First-principles data

formula; symmetry; case; theory; remark; result; expt.
HgTlInSnI₄; #8; -; r2SCAN meta-GGA; -; electron band mass 0.32 m0; -
Hf₄Mo; #87; -; MACE-MPA-0 (machine-learned potential); -; "G_Hill 33.01 GPa; modulus of elasticity (Hill average) 90.80 GPa; single-crystal elastic constant C11 172.1 GPa; single-crystal elastic constant C12 89.14 GPa; single-crystal elastic constant C13 103.6 GPa; single-crystal elastic constant C33 156.0 GPa"; -
TiNiGe; #189; -; DFT (PBEsol); -; "single-crystal elastic constant C33 260.9 GPa; single-crystal elastic constant C44 114.9 GPa; ω_max(Γ) of the simulation cell 313.0 cm⁻¹; νH 0.288; vL (polycrystal) 6.292 km/s; polycrystalline shear wave velocity 3.436 km/s"; -
MgY₂GeO₆; #148; -; HSE06 hybrid DFT; -; calculated Eg 6.81 eV; -
Rh2ZnIn; P4/mmm; +2% biaxial strain in the (110) plane; DFT (PBEsol); -; cell volume per atom 15.0 Å³/atom; -
GaSnSb; P-3m1; -; DFT-LDA; without LO-TO splitting; highest Γ-point phonon frequency 250 cm⁻¹; -
Ce₃AlN; #221; -; HISS; -; "mean density of states in a window of roughly ±0.2 eV centred on EF 0.323 states/eV per atom; degree of spin polarisation around EF 1.02 %; maximum site-projected spin moment 0.972 μB"; -
Ti3Ru; Immm; -; MACE-MPA-0 (machine-learned potential); without LO-TO splitting; highest Γ-point phonon frequency 219 cm⁻¹; -
Ti₂ZrNi; #123; -; DFT (PBEsol); -; electrical resistivity at 300 K 46.7 μΩ-cm; -
Sc2NbVO7; Cm; -; HISS; -; electron band mass 1.28 m0; -
Sn₂Se₃S; #42; -; r2SCAN meta-GGA; without LO-TO splitting; highest Γ-point phonon frequency 359 cm⁻¹; -
wurtz-kesterite Ag₂ZnSiS₄; -; -1.5% biaxial strain in the (010) plane; r2SCAN meta-GGA; -; cell volume per atom 20.6 Å³/atom; -
α-arsenic triselenide; -; -2% uniaxial strain along [001]; rVV10; -; cell volume per atom 26.6 Å³/atom; unstrained As2Se3 (P21/c): volume 25.62 Å³/atom (diffraction)
Hf₄VRu; #123; -; DFT (PBEsol); not the ground state; "Drude plasma energy ħω_p along the c axis 2.754 eV; orientationally averaged ρλ figure of merit 10.04 10⁻¹⁶ Ω m²; resistivity–mean free path product in the basal plane 7.820 10⁻¹⁶ Ω m²; c-axis resistivity–mean free path product 23.20 10⁻¹⁶ Ω m²; νH 0.341; vL (polycrystal) 3.814 km/s"; -
BaIrBr₆; #166; -; SevenNet-0 (machine-learned potential); doubtful: it relaxed to a cell whose proportions differ from the given one's by over 8%; cell volume per atom 33.4 Å³/atom; -
MgYPd2; P4/mmm; -; PET-OMat-S (machine-learned potential); -; "single-crystal elastic constant C44 33.85 GPa; νH 0.348; vL (polycrystal) 4.165 km/s; polycrystalline shear wave velocity 2.011 km/s; θD from elastic constants 251.6 K"; -